First-principles data

K2CaCdSb2 (P-4m2, No. 115) by PBEsol (remark: without LO-TO splitting) → highest zone-center phonon 209 cm⁻¹
Au4Ag2ZnCd (I4/mmm, No. 139) by TM → formation energy -0.11 eV per atom
Cu2ZnSiS4 (copper zinc silicon sulfide) (Pc, No. 7) by HSE12s → volume 18.5 Å³ per atom; vs experiment: Cu2ZnSiS4 (Pmn21): volume 18.26 Å³/atom (296 K, diffraction)
HfTiGe4 (Amm2, No. 38), (001) biaxial strain, ε = +1.2% by PBEsol → volume 16.8 Å³ per atom
Sr2SiN2F2 (P-3m1, No. 164) by PBEsol → shear modulus (Hill average) 12.75 GPa, Young's modulus (Hill average) 35.86 GPa, elastic constant C11 89.29 GPa, elastic constant C12 39.08 GPa, elastic constant C13 48.48 GPa
TlInSeBr6 (I-4) by r2SCAN → electron effective mass 0.49 electron masses
half-Heusler TiIrSb, uniaxial strain ε = +1.2% along [110] by AM05 → volume 19.0 Å³ per atom
Ba2Sb2O2Te3 (C2/m, No. 12) by PBEsol → volume 28.4 Å³ per atom